[GFN1-xTB (tight binding)] open-framework silicon (Si24), -0.5% biaxial strain in the (010) plane: lowest zone-center optical phonon frequency (negative if imaginary) = 44.95 1/cm
[DFT (r2SCAN)] ZrMo2CN2 (I4mm), on the lattice of ZrNb2CN2: near-Fermi-level density of states (DOS, window half-width ≈ 0.2 eV) = 0.441 states/eV per atom, Drude plasma energy ħω_p averaged over directions = 5.298 eV, in-plane Drude plasma frequency = 6.452 eV, ħω_p,c = 0.975 eV, directionally averaged resistivity–mean free path product = 10.48 10⁻¹⁶ Ω m², (ρλ)_ab = 7.098 10⁻¹⁶ Ω m²
[DFT (r2SCAN)] MoW3N8 (P-6m2): formation energy per atom = -0.37 eV/atom
[DFT (PBEsol)] SrCu5 (F-43m): lowest zone-center optical phonon frequency (negative if imaginary) = 66.04 1/cm
[DFT (r2SCAN)] NiRh4Al5 (P4/m): near-Fermi-level density of states (DOS, window half-width ≈ 0.2 eV) = 0.386 states/eV per atom
[DFT (r2SCAN)] AgBiO2 (C2/m): mean high-frequency relative permittivity = 5.553, isotropically averaged refractive index n(λ → ∞) = 2.356
[BEEF-vdW] GaBrI2 (Cm): lowest zone-center optical phonon frequency (negative if imaginary) = 29.69 1/cm
[DFT (PBEsol)] LaCo2Ga5 (Immm): Debye temperature from elastic constants = 328.8 K
[DFT (PBEsol)] ZnAlB4 (P6/mmm): lowest zone-center optical phonon frequency (negative if imaginary) = 37.47 1/cm
[EAM (force field)] Ti3Au (P4/mmm), +1% biaxial strain in the (001) plane (remark: doubtful: it relaxed to a cell whose proportions differ from the given one's by over 8%; without LO-TO splitting): highest phonon wavenumber at q = 0 (without LO–TO splitting) = 257 1/cm
[MS-PBEl] Ti2WSi2 (P4/mbm): V/N = 14.7 Å^3/atom
[DFT (PBEsol)] Ga4Ge2TeSe (I-4): polycrystalline shear wave velocity = 2.428 km/s, Debye temperature from elastic constants = 275.0 K
[hybrid DFT (HSE06)] BaNi3 (R-3m), -1% uniaxial strain along [0001]: calculated band gap Eg = 0.00 eV
[DFT (r2SCAN)] MoTa4NbC6 (P3m1): mass density = 12.38 g/cm³, mean nearest-neighbour distance = 2.219 Å, a-axis lattice constant = 3.147 Å, lattice parameter c = 15.39 Å, average distance from the Mo site to its 6 nearest neighbors = 2.206 Å
[DFT (PBEsol)] TiAgCu4 (F-43m) (remark: without LO-TO splitting): highest phonon wavenumber at q = 0 (without LO–TO splitting) = 367 1/cm
[DFT (PBEsol)] HfV2WO10 (P4) (remark: doubtful): mean high-frequency relative permittivity = 5.459, isotropically averaged refractive index n(λ → ∞) = 2.337
[DFT (PBEsol)] In6PAs5 (P3m1) (remark: without LO-TO splitting): highest phonon wavenumber at q = 0 (without LO–TO splitting) = 308 1/cm
[PBEsol+DMFT] NbVN2 (P3m1): largest local d moment surviving at long times in the paramagnet = 0.298 μB, largest instantaneous d-shell moment m_inst = 1.762 μB, quasiparticle mass enhancement factor m*/mb = 1.296
[DFT (r2SCAN)] PbHOBr (P63mc): lowest zone-center optical phonon frequency (negative if imaginary) = 28.79 1/cm
[PET-OMat-S (machine-learned potential)] WRh2Ni (I4/mmm): shear modulus (VRH average) = 124.6 GPa, Young's modulus (Voigt–Reuss–Hill average) = 323.9 GPa, C11 = 370.8 GPa, C12 = 201.2 GPa, C13 = 220.5 GPa, C33 = 409.4 GPa
[PET-MAD-S 1.6 (machine-learned potential)] gamma-CuI (F-43m) (remark: without LO-TO splitting): highest phonon wavenumber at q = 0 (without LO–TO splitting) = 135 1/cm [lab value: highest zone-centre phonon 133 cm⁻¹ (single crystal, 80 K, Raman)]
[OFR2] ditantalum silicide (Ta2Si) (I4/mcm), +2.4% biaxial strain in the (110) plane: calculated band gap Eg = 0.00 eV [lab value: unstrained Ta2Si (I4/mcm): band gap 0 eV (metallic, no gap)]
[DFT-LDA] Zn2YSi2 (P4/mmm): calculated band gap Eg = 0.00 eV
[Stillinger-Weber (force field)] Cd3Zn2SeTe4 (R3m): bulk modulus K = 49 GPa